Computed values

(1 0 0) NbW2CN2 surface [C2, No. 5], 12.1-Å-thick slab | PBE (remark: doubtful: it includes the strain energy of another functional's geometry) | surface energy: 2.93 J/m2
alpha-cristobalite SiO2 | HSE06@PBE | calculated smallest direct gap: 7.431 eV [lab value: SiO2 (P42/mnm): optical gap 8.75 eV (single crystal, 290 K, optical absorption threshold)]
(1 1 0) zinc blende AlSb surface, 13.1-Å-thick slab | PBEsol | ionization potential: 4.86 eV [lab value: ionisation energy 5.22 eV (single crystal, (110) face, 2e+17 carriers per cm³, 300 K, p-type, photoemission threshold)]
ordered Mg0.5Cd0.25Zn0.25O [P3m1, No. 156], neutral Mg monovacancy (V_Mg) (site 2 of 2), 32-atom supercell | PW91 | net spin moment of the cell: 1.999 μB | largest spin moment on one atom: 0.368 μB
(11-20) ordered In0.5Al0.5P0.5Sb0.5 surface [P3m1, No. 156], 4.3-Å-thick slab | r²SCAN+D3(BJ) | calculated band gap: 1.78 eV
ordered PbMo0.5W0.5O4 [I-4, No. 82] | PBE (remark: doubtful: it includes the strain energy of another functional's geometry) | energy of mixing from PbWO4 and PbMoO4 in the I41/a structure: 0.133 meV/atom
ordered W0.5Mo0.5Te0.5S0.5Se [Pm, No. 6] | optB88-vdW (remark: doubtful: it includes the strain energy of another functional's geometry) | energy of mixing from WMoS2Se2 and WMoTe2Se2 in the Pm structure: 13.91 meV/atom
Zn3CdAs8 [C222] | PBEsol | volume: 21.7 Å³/atom